* cesium nickel bromide (#194), (11-20) slab, film 14.8 angstroms in thickness: SevenNet-l3i5+D3(BJ) (machine-learned potential) E_surf 0.24 J/m^2
* BiPd14Pt (#38), neutral Pt-on-Pd antisite (Pt_Pd) (site 2 of 7), 32-atom supercell: PBEsol DOS within ~0.4 eV of E_F 1.488 states/eV per atom
* AlB2-type TaB2 (P6/mmm), (10-11) surface, 4.1 Å film: HSE06 calculated E_g 0.00 eV; vs experiment: bulk TaB2 (P6/mmm): band gap = 0 eV (metallic, no gap)
* ordered Hf0.5Ti0.5Ni (#11), (010) slab, film 5.9 angstroms in thickness: PBEsol calculated E_g 0.00 eV
* In6ZnP5As2 (#5), intermediate pair: r2SCAN pair interaction energy E_int (negative values indicate attraction) 0.075 eV
* PtRhMnMg (#216), (110) slab, film 8.6 angstroms in thickness: TASK net spin moment 1.21 μ_B/atom
* body-centered cubic vanadium, (10-10) slab, film 11.1 angstroms in thickness: HSE06 calculated E_g 0.00 eV; vs experiment: bulk V (Im-3m): band gap = 0 eV (a metal, no gap)
* BiGaPt5 (#123), As atom occupying a Bi lattice site (As_Bi), 1 out of 4: PBEsol energy of substitution -0.12 eV